DFT results

| Crystal | Space group | Case | Method | Remark | Result | observed |
|---|---|---|---|---|---|---|
| Ba2AuSb | Amm2 | - | vdW-DF3-opt1 | - | volume 35 Å3/atom | - |
| CdLa2Si | Fm-3m, #225 | - | DFT (PBEsol) | - | bulk elastic modulus 61 GPa | - |
| Ag2SrGe2 | I4/mmm, #139 | - | hybrid DFT (HSE06) | - | volume 22 Å3/atom | volume 21.49 Å³/atom (diffraction) |
| TiVC2 | P4/mmm | - | hybrid DFT (HSE06) | doubtful: it includes the strain energy of another functional's geometry | mixing enthalpy with respect to Fm-3m TiC and Fm-3m VC 19.50 meV per atom | - |
| BiCu3Mg2 | R-3m, #166 | - | vdW-DF-cx | - | E_f 0.0 eV per atom | - |
| cubic perovskite MoBaO3 | - | uniaxially strained by -2% along [111] | hybrid DFT (HSE06) | - | volume 13 Å3/atom | - |
| RuMn4Ta | F-43m, #216 | (111) plane strained biaxially by -2% | BEEF-vdW | - | calculated band gap E_g 0.0 eV | - |
| ordered MgSe0.25Te0.75 | R3m, #160 | - | hybrid DFT (HSE06) | without LO-TO splitting | highest-frequency Γ mode without LO–TO splitting 307 cm^-1 | - |